DFT results

1. orthorhombic CoNi₄Si [Amm2, orthorhombic]: r2SCAN cell volume per atom 10.5 Å3/atom
2. Nb3Ru3Sb2As [P3m1]: r2SCAN magnetic moment per atom 0.00 μB per atom
3. orthorhombic BaHgSe₂ [Pmc2₁, orthorhombic]: PBE cell volume per atom 32.4 Å3/atom; vs measured: volume 30.76 Å³/atom (153 K, diffraction)
4. tetragonal CsSrSF [P4/nmm, tetragonal]: r2SCAN heat of formation -2.62 eV per atom
5. La2BrCl2 [R3m]: HSEsol magnetic moment per atom 0.08 μB per atom
6. delta-vanadium pentoxide [C2/c, monoclinic]: PBE+U heat of formation -2.26 eV per atom; vs measured: V2O5 (Pmmn): formation enthalpy -380.6 kcal/mol (298 K)
7. SnGe2As3 [Cm]: optB86b-vdW magnetic moment per atom 0.00 μB per atom
8. Li6NiN3 [Cm]: r2SCAN density 2.51 g/cm^3, cohesive energy 3.16 eV per atom
9. cubic Tl₃SbS₄ [I4̄3m, cubic]: r2SCAN+rVV10 O₂ uptake by weight in the first reaction step 7.4 %
10. LiFeS2 [P1]: r2SCAN+rVV10 maximum local magnetic moment 3.54 μB, magnetic polarization J 0.00 T, energy of the lowest non-ferromagnetic order relative to the ferromagnetic state -348 meV per magnetic atom
11. cubic GdBe₁₃ [Fm3̄c, cubic]: r2SCAN+rVV10 heat of formation -0.19 eV per atom
12. NaIrO3 [Cmcm]: r2SCAN+rVV10 cell volume per atom 11.0 Å3/atom
13. hexagonal AuCd [P6/mmm, hexagonal]: r2SCAN density 11.61 g/cm^3, signed distance to the hull of all other phases (positive above) 48 meV/atom, cohesive energy 2.41 eV per atom, DOS at EF 0.35 per eV per atom; vs measured: AuCd (trigonal, P31m): density 14.02 g/cm³ (298 K, X-ray density, X-ray diffraction)
14. GdW2N4 [Pc]: r2SCAN density 11.02 g/cm^3, signed distance to the hull of all other phases (positive above) 39 meV/atom, cohesive energy 6.59 eV per atom, DOS at EF 0.26 per eV per atom
15. rhombohedral Ce₂GdAs₂ [R3̄m, rhombohedral]: r2SCAN maximum local magnetic moment 7.09 μB, magnetic polarization J 0.90 T, magnitude of the spin polarisation P at the Fermi energy 87 %
16. rhombohedral KBrO₃ (potassium bromate) [R3m, rhombohedral]: G0W0 with the Bethe-Salpeter equation (from r2SCAN) calculated G0W0+BSE optical gap 5.54 eV, G0W0-BSE energy of the first direct exciton 5.54 eV, calculated exciton binding energy included in the optical gap 1.34 eV
17. TaMoN [P4/nmm]: r2SCAN+rVV10 heat of formation -0.94 eV per atom
18. Ta2Ir2B5 [P-6m2], no spin: PBE density 13.72 g/cm^3, cohesive energy 7.35 eV per atom, DOS at EF 0.31 per eV per atom
19. HfZrS4 [Imma]: r2SCAN+rVV10 magnetic moment per atom 0.00 μB per atom
20. trigonal BaCa₂Br₆ [P3̄1m, trigonal]: PBE cell volume per atom 37.9 Å3/atom
21. CoThI5Br [P1]: r2SCAN+U density 4.96 g/cm^3, signed distance to the hull of all other phases (positive above) 27 meV/atom
22. rhombohedral HgPtCl₆ [R3, rhombohedral]: r2SCAN+rVV10 heat of formation -0.76 eV per atom
23. tetragonal HfCuSi₂ [P4/nmm, tetragonal]: r2SCAN density 8.22 g/cm^3, signed distance to the hull of all other phases (positive above) 7 meV/atom, cohesive energy 5.37 eV per atom, DOS at EF 0.34 per eV per atom
24. orthorhombic Cs₂CrO₃ [Cmcm, orthorhombic], double counting: following, kelvin: 600: PBEsol+DMFT at 600 K share of the density of states projected onto magnetic ions at the poorer edge of that gap 66 %